Within PBE, AsPtSc (space group Pnma) is found to have a density of 10.05 g/cm³, a cohesive energy of 5.29 eV/atom and a states at Fermi level of 0.05 per eV per atom.
GeScTi (space group I4/mmm) was studied in PBE, where its formation energy equals -0.69 eV/atom.
Ca$_{5}$O$_{11}$Y$_{4}$ (space group C2/m) was studied in r2SCAN, where its calculated band gap equals 4.02 eV.
Tl3CdSbO5 (space group P-1) was studied in HSE06, where its calculated least direct gap equals 2.48 eV.
Br$_{2}$OV (space group Imm2) was studied in r²SCAN+rVV10, where its gain of a spin spiral over the lowest collinear order equals 0.0 meV per magnetic atom, its twist of the spin spiral equals 0 ° per nm, its angle from collinear of the spiral's nearest spins that turn equals 0.00 ° and its share of a twist's cost that competing couplings take away equals 100 %.
Within r²SCAN+rVV10, Nd3C18Se2F5 (space group P1) is found to have a formation energy of -1.28 eV/atom.
Within r²SCAN+U, F$_{11}$Mn$_{2}$Tl$_{7}$ (space group Pmm2) is found to have a density of 7.90 g/cm³ and an energy above competing phases of 13 meV/atom.
Within r2SCAN, Ti3TaC4 (space group C2/m) is found to have a magnetic moment of 0.00 μB/atom.
AgK$_{2}$S$_{4}$V (space group Fddd) was studied in r²SCAN+rVV10, where its density equals 2.99 g/cm³, its energy above competing phases equals -12 meV/atom and its cohesive energy equals 3.89 eV/atom.
KLiSe (space group P4/nmm) was studied in r2SCAN, where its formation energy equals -1.41 eV/atom.
ArO$_{4}$Si$_{2}$ (space group F-43m) was studied in r2SCAN, where its shear modulus equals 66.2 GPa and its Young's modulus equals 175 GPa.
AgCl$_{6}$KRe (space group P4$_{2}$/mmc) was studied in r2SCAN, where its largest altermagnetic splitting equals 0.11 eV, its mean altermagnetic splitting equals 0.018 eV and its lead of the best altermagnetic order over the best other equals 1.6 meV per magnetic atom.
NbVB4 (space group P6/mmm) was studied in r2SCAN, where its shear modulus equals 234 GPa and its Young's modulus equals 554 GPa.
Within r2SCAN, NaLi4AuO4 (space group C2/m) is found to have a formation energy of -1.57 eV/atom.
Within r2SCAN, AlMoTi$_{2}$(101) surface (space group I4/mmm) is found to have a work function of 3.97 eV.
C$_{3}$N$_{3}$P (space group R3m) was studied in r²SCAN+D4, where its calculated band gap equals 4.53 eV.
(S4)(PF6)2 (space group C2/m) (compare: mixture) was studied in RPBE against the same mixture, where its energy in RPBE above the mixture of its competing phases equals 40 meV per atom.
NdTe (space group Fm-3m) was studied in PBE, where its volume equals 32.2 Å³/atom. When NdTe (Fm-3m) is measured, the volume is 30.99 Å³/atom (diffraction).
SrCaPd (space group F-43m) was studied in r2SCAN, where its formation energy equals -0.43 eV/atom.
KLi2NbO4 (space group P3121) was studied in the Bethe-Salpeter equation (on r²SCAN's bands), where its binding energy of the lowest singlet exciton by the Bethe-Salpeter equation equals 2.198 eV, its height of the first bright exciton above the lowest singlet equals 458 meV, its separation of the lowest singlet from the first that isn't dark equals 145 meV, its total oscillator strength of the first bright exciton equals 0.18 per nm³, its best-polarised oscillator strength of the first bright exciton equals 0.3 per nm³ and its height of the lowest singlet exciton above the lowest triplet equals 190.2 meV.
AgAuCl2 (space group P4122) was studied in HSE06, where its calculated least direct gap equals 2.65 eV.
Hf$_{3}$Ir$_{11}$Ni$_{4}$Ti$_{2}$ (space group P4/mmm) was studied in r2SCAN, where its volume equals 14.2 Å³/atom.
KO$_{4}$PbV (space group Cmcm) (without spin polarization) was studied in r²SCAN+U, where its density equals 5.12 g/cm³.
Cl$_{3}$Sc$_{2}$ (space group C2/m) was studied in HSE06, where its calculated least direct gap equals 1.12 eV.